beta-stannous fluoride
functional: DFT (r2SCAN)
average volume per atom: 18.3 A^3/atom
experiment: volume 18.11 Å³/atom (diffraction)

orthorhombic As2 Mg1 Zn1 (Pca2_1)
functional: DFT (r2SCAN)
average volume per atom: 20.7 A^3/atom

tetragonal Al1 Bi1 Ir1 Na1 Ru2 Ti3 (I-4m2)
functional: DFT (r2SCAN)
average volume per atom: 18.0 A^3/atom

Mn2HfAl (Fm-3m)
functional: DFT (r2SCAN)
average volume per atom: 15.5 A^3/atom